Calculated properties

crystal; space group; case; lab value; method; volume per atom [Å³/atom]
iron monoboride (FeB); Cmcm, orthorhombic; -; FeB (Pnma): volume 8.23 Å³/atom (300 K, diffraction); PBE; 8
MgY3H5; P4/nmm, tetragonal; -; -; PBE; 14
RbTlTe; P4/nmm; -; -; r²SCAN+rVV10; 41
Ta4GaTe4Se4; F-43m, cubic; -; volume 24.51 Å³/atom (295 K, diffraction); PBE; 26
titanium monohydride (TiH); Fm-3m, cubic; -; -; r2SCAN; 10
HfFeTe; P-3m1, trigonal; ISPIN = 1; -; r²SCAN+rVV10; 21
TcNiO3; P-1, triclinic; -; -; r²SCAN+U; 10
KAgSe; P63/mmc; -; KAgSe (P4/nmm): volume 25.84 Å³/atom (diffraction); r2SCAN; 27
CuSe2Cl; P2_1/c, monoclinic; -; -; r²SCAN+D4; 24
Cu3NaS2; P-3m1, trigonal; -; -; HSE06; 22
GaSr2AsO6; R-3, rhombohedral; -; -; r2SCAN; 11
Be2RbF5; P321, trigonal; -; Be2RbF5 (P1): volume 14.31 Å³/atom (diffraction); r2SCAN; 14
KSbAs2O8; P-3m1, trigonal; -; -; PBE; 18
GeC4F3; P2, monoclinic; -; -; r²SCAN+rVV10; 12
SrLa2Ga2O7; I4mm; -; -; PBE0; 13
NaMg2TlBi2; P4mm; -; -; r²SCAN+rVV10; 30
C15 Ni2Np; -; -; volume 14.90 Å³/atom (diffraction); r2SCAN; 15
TaSbO4; Pnna; -; volume 13.37 Å³/atom (diffraction); r2SCAN; 14
PdGeTeO6; P312, trigonal; -; -; HSE06; 11
Fe3Cu4O12; Im-3, cubic; -; -; r²SCAN+U; 10
TmScS3; R32; -; -; r2SCAN; 23
thallium bismuth ditelluride (TlBiTe2); P-3m1, trigonal; -; -; r²SCAN+rVV10; 35
CmB2C2; P4/mbm; -; -; r2SCAN; 11
BaGe7P12; R-3; -; -; r²SCAN+rVV10; 21
ThMn2C; P4/nmm; -; -; r²SCAN+rVV10; 17
Ba2H5P3O10; P1, triclinic; -; -; r2SCAN; 13
iron(III) arsenate (FeAsO4); P2_1/c, monoclinic; -; FeAsO4 (Imma): volume 13.14 Å³/atom (293 K, diffraction); r²SCAN+U; 15
LiGaS2; Pna21; -; volume 19.90 Å³/atom (diffraction); r²SCAN+D4; 20
CrCoCsSe2; I-4m2, tetragonal; -; -; r2SCAN; 25
Cs4PdIBr; I212121; -; -; r²SCAN+rVV10; 45
Mn2CuNaO6; Cmcm, orthorhombic; -; -; r²SCAN+rVV10; 10
SmErCl6; P-3; -; -; r2SCAN; 24